Simulation summary

compound & symmetry & system & functional & remark & result & experiment \\
\hline
Mg$_2$Cd$_2$I$_5$Cl$_3$ & - & two-dimensional crystal & LDA & doubtful: it includes the strain energy of another functional's geometry & E$_{mix}$ (reference: MgCdCl$_4$ and MgCdI$_4$ sheets of the same type) 11.57 meV/atom & - \\
2H-AgCoO$_2$ (11$\bar{2}$0) & P6$_3$/mmc, #194 & t$_{film}$ = 7.1 Å & PBEsol & - & surface formation energy 1.56 J m-2 & - \\
Sr$_3$CrN$_3$ (0001) & P6$_3$/m, #176 & t$_{film}$ = 5.2 Å & PBE & doubtful & surface formation energy 0.58 J m-2 & - \\
Fe$_3$Pt$_6$NiAg$_2$ & C2/m, #12 & - & PBE & - & average distance from Ni to its 12 nearest neighbors 2.716 Å; average distance from Ag to its 12 nearest neighbors 2.787 Å & - \\
CuPt-ordered InP$_{0.5}$As$_{0.5}$ & - & - & PBE & doubtful: the gap is so narrow that the bands may be crossed or inverted & theoretical E$_g$^dir 0.055 eV & - \\
Pd$_5$CdAs & P4/mmm, #123 & $\mathrm{Cd_{As}}^{0}$, 28-atom cell, chemical potentials of the pure elements & r2SCAN & - & formation energy E$_f$ 2.33 eV & - \\
zircon TbVO$_4$ & - & - & PET-OMat-S+D3(BJ) (machine-learned potential) & - & atomic volume 13.7 Å³/atom & volume = 13.58 Å³/atom (diffraction) \\
Zr2VCoH6 & Amm2 & (010) surface, 3.6 Å film & PBE & - & theoretical energy band gap 0.00 eV & - \\
WMoS$_2$Te$_2$ & Cm, #8 & two-dimensional crystal, 1-layer-thick film & SCAN & - & E$_{vac}$ − E$_{VBM}$ 5.24 eV & - \\
CuFe$_5$Se$_6$ & P$\bar{3}$m1, #164 & - & PBE & - & near-Fermi-level density of states (DOS, window half-width ≈ 0.4 eV) 0.913 states/eV per atom; DOS spin polarization near E$_F$ -15.29 %; maximum local spin moment 2.019 Bohr magnetons & - \\
ScAlO$_3$ & R3c, #161 & - & PBEsol & - & a-axis length 5.070 Å; length of lattice vector c 13.14 Å; ρ$_{calc}$ 4.085 g/cc; nearest-neighbor distance averaged over all atoms 1.913 Å; average distance from Sc to its 6 nearest neighbors 2.126 Å & ScAlO3 (perovskite, Pnma): density = 4.28 g/cm³ \\
Au & Fm$\bar{3}$m, #225 & $\mathrm{C_{i}}^{0}$, 27-atom cell, chemical potentials of the pure elements & BLYP & doubtful: it includes the strain energy of another functional's geometry & formation energy E$_f$ 5.62 eV & - \\
Ca$_2$SbCl & P3m1, #156 & - & PBEsol & - & a-axis length 4.578 Å; length of lattice vector c 7.298 Å; ρ$_{calc}$ 2.976 g/cc; nearest-neighbor distance averaged over all atoms 2.869 Å; min. internuclear distance 2.717 Å & - \\
AlTaO$_4$ (110) & I4$_1$md, #109 & t$_{film}$ = 6.9 Å & HSE06@PBE & - & theoretical E$_g$^dir 5.355 eV & - \\
ordered GaTe$_{0.5}$Se$_{0.5}$ & P$\bar{3}$m1, #164 & two-dimensional crystal, 3-layer slab & r2SCAN+D3(BJ) & - & theoretical energy band gap 1.20 eV & GaTe0.5Se0.5 (alloy, monoclinic, C2/m): band gap = 1.8 eV (nanostructure, photoluminescence) \\
Janus PtSSe & P3m1 & sheet, 3 layers & PBE+D3(BJ) & - & cleavage energy 0.76 J m-2 & - \\
Ba$_2$ZrTiO$_6$ & Amm2, #38 & - & PBE0 & - & theoretical energy band gap 4.97 eV & Ba2ZrTiO6 (alloy, Pm-3m): band gap = 3.3 eV (diffuse reflectance) \\
MnCoFe3Ni3 & P-4m2 & - & PBE & - & ρ$_{calc}$ 8.272 g/cc; nearest-neighbor distance averaged over all atoms 2.486 Å; a-axis length 3.536 Å; length of lattice vector c 7.347 Å; average distance from Ni to its 12 nearest neighbors 2.520 Å; average distance from Fe to its 12 nearest neighbors 2.547 Å & - \\
LiRuGa$_2$ & Fm$\bar{3}$m, #225 & - & MACE-MPA-0 (machine-learned potential) & - & E$_f$ -0.35 eV/atom & - \\
SnGe3 & Fmm2 & Ga substituting for Sn, 1 in 8 & PET-OMAD-S (machine-learned potential) & - & substitution energy -0.13 eV & - \\
SnGeSeTe & R3m, #160 & - & PET-OMAD-S (machine-learned potential) & - & atomic volume 26.3 Å³/atom & - \\
Mg$_4$AlIn$_3$P$_4$O$_{20}$ & P1, #1 & - & PBEsol & doubtful: the cell and its end members may not have kept one structure & mixing enthalpy with respect to P21/c MgAlPO$_5$ and P21/c MgInPO$_5$ 17.56 meV/atom & - \\
hafnon (HfSiO$_4$) & - & $\mathrm{Sb_{Si}}$, 1 out of 8 & PBE & - & net spin magnetic moment per cell 1 Bohr magnetons; maximum local spin moment 0.133 Bohr magnetons & - \\
SnS$_2$ & I$\bar{4}$2d, #122 & - & PBE0@PBE & - & theoretical energy band gap 3.54 eV & SnS2 (2H, P-3m1): band gap = 2.2 eV (indirect) \\
AuCu I (110) & - & t$_{film}$ = 8.1 Å & LDA & doubtful: it includes the strain energy of another functional's geometry & surface formation energy 1.63 J m-2 & - \\
Hf2NbCN2 & Pmm2 & - & PBE & doubtful: it includes the strain energy of another functional's geometry & E$_f$ -1.31 eV/atom & - \\
ordered TiSi$_{0.5}$Ge$_{0.5}$ & Pmn2$_1$, #31 & - & r2SCAN & - & E$_f$ -0.70 eV/atom & - \\
CrFeAs$_2$ & Pmc2$_1$, #26 & - & PBEsol & - & E$_f$ -0.25 eV/atom & - \\
PtAu & P4/mmm, #123 & - & PBE & - & near-Fermi-level density of states (DOS, window half-width ≈ 0.2 eV) 1.036 states/eV per atom & - \\
Pt2Ge & P31m & neutral Pt vacancy (11-fold site), 27-atom cell & PBEsol & - & average outward relaxation of the first-neighbor shell around the defect -0.001 Å; maximum host-atom displacement Δr$_{max}$ 0.157 Å & - \\
LaSi$_2$NbO$_8$ (100) & I$\bar{4}$m2, #119 & t$_{film}$ = 6.9 Å & PBEsol & - & surface formation energy 0.47 J m-2 & - \\
SnGe15 & Cm & B substituting for Ge (site 9 of 15), 1 in 30 & PBE & - & near-Fermi-level density of states (DOS, window half-width ≈ 0.4 eV) 0.101 states/eV per atom & - \\